| crystal | space group | case | theory | remark | result | measured |
|---|---|---|---|---|---|---|
| MnPdTe | R3m | - | GGA-PBEsol | - | unit-cell parameter a 4.389 Å; c lattice constant 10.81 Å; density 7.981 g/cm3; average nearest-neighbour interatomic distance 2.683 Å | - |
| ScLu3Sb4 | Pm-3m | +3% [111] uniaxial strain | r²SCAN | - | unit-cell parameter a 6.054 Å; density 7.919 g/cm3; average nearest-neighbour interatomic distance 3.027 Å; shortest Sc nearest-neighbour distance 3.027 Å; longest Sc bond length in the first coordination shell 3.027 Å; avg. transverse strain εT -0.985 % | - |
| Ni3Pt4Pd | I4/mmm | - | GGA-PBEsol | - | unit-cell parameter a 3.809 Å; c lattice constant 14.73 Å; density 16.52 g/cm3; average nearest-neighbour interatomic distance 2.616 Å; shortest Pd nearest-neighbour distance 2.694 Å; longest Pd bond length in the first coordination shell 2.708 Å | - |
| InCu3 | Pmmn | - | r²SCAN | - | unit-cell parameter a 4.304 Å; unit cell dimension b 5.406 Å; c lattice constant 4.754 Å; density 9.171 g/cm3; average nearest-neighbour interatomic distance 2.585 Å | - |
| C10H24Cu2N4O8 | P-1 | 1 GPa | r2SCAN+D3(BJ) | not the ground state | unit-cell parameter a 5.980 Å; density 1.998 g/cm3; average nearest-neighbour interatomic distance 1.180 Å; shortest H nearest-neighbour distance 1.085 Å; longest H bond length in the first coordination shell 1.097 Å; relative volume variation -4.975 % | - |
| SnCo2Sc | Fm-3m | - | GGA-PBEsol | - | unit-cell parameter a 6.119 Å; density 8.162 g/cm3; average nearest-neighbour interatomic distance 2.650 Å | a = 6.19 Å (298 K) |
| potassium trisulfide | Cmc21 | +2.4% [100] uniaxial strain | GGA-PBEsol | - | unit-cell parameter a 7.340 Å; unit cell dimension b 9.900 Å; c lattice constant 7.271 Å; density 2.192 g/cm3; average nearest-neighbour interatomic distance 2.507 Å; shortest K nearest-neighbour distance 3.078 Å | K2S3 (Cmc21): a = 7.309, b = 9.914, c = 7.473 Å (diffraction, on the paper's own axes); unstrained K2S3 (Cmc21): density = 2.12 g/cm³ (directly measured, not X-ray density) |
| Sn3As4 | P-43m | - | r²SCAN | - | unit-cell parameter a 5.818 Å; density 5.531 g/cm3; average nearest-neighbour interatomic distance 2.653 Å; shortest Sn nearest-neighbour distance 2.653 Å; longest Sn bond length in the first coordination shell 2.653 Å | - |
| MnLiAs | P4/nmm | - | GGA-PBEsol | - | unit-cell parameter a 4.070 Å; c lattice constant 6.039 Å; density 4.543 g/cm3; average nearest-neighbour interatomic distance 2.513 Å; shortest Mn nearest-neighbour distance 2.469 Å; longest Mn bond length in the first coordination shell 2.469 Å | a = 4.255, c = 6.164 Å (tetragonal, 293 K, powder XRD), density = 4.02 g/cm³ (LiMnP type, measured density) |
| CuHfSi | P63/mmc | - | r²SCAN | - | unit-cell parameter a 3.978 Å; c lattice constant 6.678 Å; density 9.805 g/cm3; average nearest-neighbour interatomic distance 2.477 Å | - |
| Ga3BN3P | Cm | 6 GPa | r²SCAN | - | unit-cell parameter a 11.79 Å; unit cell dimension b 3.158 Å; c lattice constant 5.541 Å; density 5.316 g/cm3; average nearest-neighbour interatomic distance 1.814 Å; shortest P nearest-neighbour distance 1.920 Å | - |
| Co6W6C | Fd-3m | - | GGA-PBE | - | unit-cell parameter a 10.88 Å | a = 10.897 Å |
| Y2V2O7 | Fd-3m | at 6 GPa | r²SCAN | - | unit-cell parameter a 9.912 Å; density 5.343 g/cm3; average nearest-neighbour interatomic distance 1.977 Å; shortest Y nearest-neighbour distance 2.146 Å; longest Y bond length in the first coordination shell 2.146 Å; relative volume variation -2.653 % | Y2V2O7 (Fd-3m) at ambient pressure: a = 10.014 Å (X-ray diffraction) |
| Ni9ScY2 | R-3m | 6 GPa | GGA-PBEsol | - | unit-cell parameter a 4.770 Å; c lattice constant 23.74 Å; density 7.998 g/cm3; average nearest-neighbour interatomic distance 2.467 Å; shortest Ni nearest-neighbour distance 2.365 Å; longest Ni bond length in the first coordination shell 3.067 Å | - |
| Al5NbTi2 | I4/mmm | - | r²SCAN | - | unit-cell parameter a 3.929 Å; c lattice constant 16.42 Å; density 4.239 g/cm3; average nearest-neighbour interatomic distance 2.761 Å | - |
| V3PdCu | I4mm | -3% biaxial strain in the (001) plane | r²SCAN | - | unit-cell parameter a 2.931 Å; c lattice constant 15.08 Å; density 8.272 g/cm3; average nearest-neighbour interatomic distance 2.541 Å; shortest V nearest-neighbour distance 2.509 Å; longest V bond length in the first coordination shell 3.216 Å | - |
| Cd3PbSeTe3 | Pmm2 | -0.5% equibiaxial strain in (001) | HSE06 | - | unit-cell parameter a 4.687 Å; unit cell dimension b 9.207 Å; c lattice constant 6.750 Å; density 5.737 g/cm3; average nearest-neighbour interatomic distance 2.793 Å; shortest Se nearest-neighbour distance 2.687 Å | - |
| Co5Ni | Cmmm | - | GGA-PBEsol | - | unit-cell parameter a 3.467 Å; unit cell dimension b 10.33 Å; c lattice constant 3.471 Å; density 9.442 g/cm3; average nearest-neighbour interatomic distance 2.440 Å | - |
| pyrite-type MgTe2 | Pa-3 | - | GGA-PBEsol | - | unit-cell parameter a 7.001 Å; density 5.411 g/cm3; average nearest-neighbour interatomic distance 2.822 Å | a = 7.025 Å (diffraction) |
| 2H-CuScO2 | - | -0.75% [0001] uniaxial strain | HSE06 | - | unit-cell parameter a 3.237 Å; c lattice constant 11.32 Å; density 4.543 g/cm3; average nearest-neighbour interatomic distance 1.901 Å; shortest Cu nearest-neighbour distance 1.828 Å; longest Cu bond length in the first coordination shell 1.828 Å | unstrained CuScO2 (delafossite, 2H, P63/mmc): a = 3.223, c = 11.413 Å |
| SrB2PtO6 | R-3 | - | r²SCAN | - | unit-cell parameter a 4.872 Å; c lattice constant 16.91 Å; density 5.738 g/cm3; average nearest-neighbour interatomic distance 1.556 Å | - |
| Ba2TiRuO6 | I4/mmm | - | r²SCAN | - | unit-cell parameter a 5.655 Å; c lattice constant 7.988 Å; density 6.756 g/cm3; average nearest-neighbour interatomic distance 2.157 Å | - |
| CdZnHfMg | Pmmm | - | r²SCAN | - | unit-cell parameter a 3.585 Å; unit cell dimension b 4.526 Å; c lattice constant 4.687 Å; density 8.311 g/cm3; average nearest-neighbour interatomic distance 2.887 Å | - |
| C14H8O2 | P21/c | 1.5 GPa | HSE06+D3 | - | unit-cell parameter a 7.641 Å; unit cell dimension b 3.727 Å; c lattice constant 15.37 Å; density 1.616 g/cm3; average nearest-neighbour interatomic distance 1.155 Å; shortest O nearest-neighbour distance 1.224 Å | - |
| vanadium disulfide | Pa-3 | parallel spins | GGA-PBEsol | - | unit-cell parameter a 5.787 Å; density 3.943 g/cm3; average nearest-neighbour interatomic distance 2.258 Å | - |
| YIr2B2 | Fddd | - | r²SCAN | - | unit-cell parameter a 5.815 Å; unit cell dimension b 9.283 Å; c lattice constant 10.79 Å; density 11.29 g/cm3; average nearest-neighbour interatomic distance 2.245 Å | a = 5.751, b = 9.247, c = 10.832 Å (diffraction, on the paper's own axes) |
| Ti6P2O | C2/m | - | r²SCAN | - | unit-cell parameter a 9.835 Å; unit cell dimension b 3.282 Å; c lattice constant 7.687 Å; density 4.889 g/cm3; average nearest-neighbour interatomic distance 2.270 Å; conventional unit-cell parameter β 91.23 degrees | - |
| UAg2O4 | Cmmm | - | r²SCAN | doubtful | unit-cell parameter a 6.087 Å; unit cell dimension b 10.98 Å | - |
| Bi2Mn3Sr2O2 | I4/mmm | ferromagnetic | GGA-PBEsol | - | unit-cell parameter a 4.036 Å; c lattice constant 20.42 Å; density 7.887 g/cm3; average nearest-neighbour interatomic distance 2.434 Å | Bi2Mn3Sr2O2 (I4/mmm): a = 4.28 Å |
| Co6Zr5Sc | Immm | ferromagnetic | GGA-PBEsol | - | unit-cell parameter a 4.427 Å; unit cell dimension b 6.263 Å; c lattice constant 13.28 Å; density 7.711 g/cm3; average nearest-neighbour interatomic distance 2.695 Å | - |
| Ni8Pt | I4/mmm | spin polarisation off | r²SCAN | - | unit-cell parameter a 7.479 Å; c lattice constant 3.537 Å; density 11.16 g/cm3; average nearest-neighbour interatomic distance 2.432 Å | - |
| Bi3Sn4In4Sb | P-43m | 1.5 GPa | r²SCAN | - | unit-cell parameter a 7.278 Å; density 7.250 g/cm3; average nearest-neighbour interatomic distance 3.127 Å; shortest Bi nearest-neighbour distance 3.176 Å; longest Bi bond length in the first coordination shell 3.176 Å; relative volume variation -3.634 % | - |